DFT results

NbSi3C4 (Pm) by r2SCAN meta-GGA => lattice constant a 5.520 Å, lattice constant b 3.124 Å, lattice constant c 10.49 Å
half-Heusler ScNiSb (F-43m), (110) surface, 10.7 Å film by r2SCAN meta-GGA (remark: doubtful: the gap is so narrow that the bands may be crossed or inverted) => theoretical smallest direct gap 0.117 eV
Nb4O5 (P4_2/nmc), zirconium-for-niobium substitution (Zr_Nb), 1 out of 16 by AM05 (remark: doubtful: it includes the strain energy of another functional's geometry) => substitution energy -1.1 eV
Pd3ZnO6 (Cmmm), neutral palladium vacancy (V_Pd) (4-fold site), 40-atom host supercell by HSE06 hybrid DFT => theoretical gap between filled and empty levels 0.557 eV, net spin moment of the cell 2 μB, largest spin moment on one atom 0.472 μB
ZnGa2SiAs4 (I-42m) by DFT-LDA => bulk modulus 76 GPa
YCo4Sn6 (I-42m) by MACE-MPA-0 (machine-learned potential) => formation energy -0.2 eV per atom
Nb3In (P4/mmm), (110) facet, thickness t = 7.2 Å by HSE12s => theoretical band gap 0.0 eV [experiment: bulk Nb3In (Pm-3n): band gap 0 eV (a metal, no gap)]
Cu2HgSiO4 (Pmn2_1) by DFT (PBEsol) => theoretical band gap 0.0 eV